First-principles data

At the Stillinger-Weber (force field) level, ordered CdS0.75Te0.25 in Amm2 (+1% biaxial strain in the (010) plane) shows an energy relative to the unstrained cell of 1.902 meV/atom and a mean in-plane stress, positive in tension of 1.122 GPa.

According to LDA, CrFeB8 in P2/m (+1.2% biaxial strain in the (001) plane) (remark: doubtful: the average over energy may be far from the value at the Fermi level itself, and can even change the other way) has a density of states within about 0.2 eV of the Fermi level of 0.207 states/eV per atom.

According to PBEsol, Hf3Si3N8 in Imm2 has an electron effective mass of 0.62 electron masses.

According to PET-OMat-S (machine-learned potential), MgFeO2 in Pmmm (remark: doubtful: this method may have relaxed the cell to another structure than the given one) has a volume of 10.1 Å³ per atom.

According to PBEsol, L12-ordered PtFe3 has a magnetic moment of 2.08 μB per atom. In experiments on PtFe3 (Pm-3m), the saturation moment per atom is 2.15 μB.

According to r2SCAN, rock-salt NaCl in Fm-3m has a density of 2.227 g/cm³, a mean distance to the nearest neighbour of 2.793 Å, a lattice constant a of 5.586 Å and a mean distance from the Na site to its 6 nearest neighbours of 2.793 Å. In the lab, NaCl (Fm-3m) shows a density of 2.16 g/cm³ (300 K) and a = 5.64 Å (cubic).

At the rev-vdW-DF2 level, B2NP in R-3m shows a density of states within about 0.2 eV of the Fermi level of 0.269 states/eV per atom.

At the PBE+D3(BJ) level, Ba3Sn2 in P43212 shows a formation energy of -0.69 eV per atom.